According to PBE+D3(BJ), ordered MoS0.25Se1.75 (space group Pm) ((001) biaxial strain, ε = +1.5%) (remark: doubtful) has an electron effective mass of 0.63 electron masses. At the LDA level, CaF2-type CoSi2 shows a volume of 12.3 Å³ per atom. Experimentally, it has a volume of 12.87 Å³/atom (diffraction). At the EAM (force field) level, CoNi6Cu (space group P4/mmm) (+1.6% [001] uniaxial strain, lateral dimensions fixed) shows an energy relative to the unstrained cell of 2.021 meV/atom and a uniaxial stress, positive in tension of 3.604 GPa. At the PBEsol level, t-Te (-1.6% [1-100] uniaxial strain) shows a lowest optical phonon at the zone centre (negative if imaginary) of 78.23 cm⁻¹. At the r2SCAN level, SrCu2O2 (space group I4_1/amd) ((110) biaxial strain, ε = +1%) shows a lattice constant a of 5.450 Å, a lattice constant c of 9.941 Å, a density of 5.552 g/cm³, a mean distance to the nearest neighbour of 1.973 Å, a shortest distance from O to its first shell of neighbours of 1.846 Å and a longest distance from O to its first shell of neighbours of 1.846 Å. As measured, unstrained SrCu2O2 (I41/amd) has a = 5.48, c = 9.82 Å and a density of 5.54 g/cm³ (single crystal, X-ray density, X-ray diffraction). At the r2SCAN level, Hf2TiSiO8 (space group I-4m2) shows a theoretical smallest direct gap of 4.276 eV. At the TPSS level, Cd3S2Se (space group Cm) ((100) biaxial strain, ε = -2.25%) shows a hole mass (harmonic mean over directions) of 0.330 m_e. According to PBE, CoPt2NiSi4 (space group Pm) has a density of states within about 0.2 eV of the Fermi level of 0.270 states/eV per atom. According to PBEsol0, PbAs2S4 (space group Pnma) (+1.5% equibiaxial strain in (010), other strain components zero) has a theoretical smallest direct gap of 2.249 eV. At the rev-vdW-DF2 level, hcp Ag (space group P6_3/mmc) shows a density of states within about 0.2 eV of the Fermi level of 0.287 states/eV per atom, a Drude plasma energy (mean over directions) of 9.034 eV, a Drude plasma energy (in the basal plane) of 9.036 eV, a Drude plasma energy (along c) of 9.031 eV, a resistivity times mean free path, ρλ (mean over directions) of 8.413 10⁻¹⁶ Ω m² and a resistivity times mean free path, ρλ (in the basal plane) of 8.223 10⁻¹⁶ Ω m². In the lab, Ag (Fm-3m) shows a plasma energy of 9.2 eV (Drude fit with constant interband permittivity) and a plasma energy of 9.2 eV (optical constants). According to MACE-MPA-0 (machine-learned potential), GeSnO3 (space group Amm2) has a formation energy of -1.39 eV per atom. At the PET-OMat-S+D3(BJ) (machine-learned potential) level, InBAl2Sb4 (space group Pm) (remark: without LO-TO splitting) shows a highest zone-center phonon of 502 cm⁻¹. According to PBEsol, BaZnFeH6 (space group F-43m) (remark: doubtful) has a hole mass (harmonic mean over directions) of 6.023 m_e. At the SevenNet-l3i5 (machine-learned potential) level, rutile SnO2 (+1.5% [100] uniaxial strain) shows a volume of 12.7 Å³ per atom. When unstrained SnO2 (P42/mnm) is measured, the volume is 11.92 Å³/atom (diffraction). At the PET-OMat-S (machine-learned potential) level, MoCrBi4 (space group C2) (+3% uniaxial strain along [001]) shows an energy relative to the unstrained cell of 5.329 meV/atom and a uniaxial stress, positive in tension of 2.182 GPa. According to MACE-MPA-0 (machine-learned potential), Sc2NbVAl4Sb4 (space group C222) ((010) biaxial strain, ε = +0.8%) has an energy relative to the unstrained cell of 1.296 meV/atom and a mean in-plane stress, positive in tension of 1.288 GPa.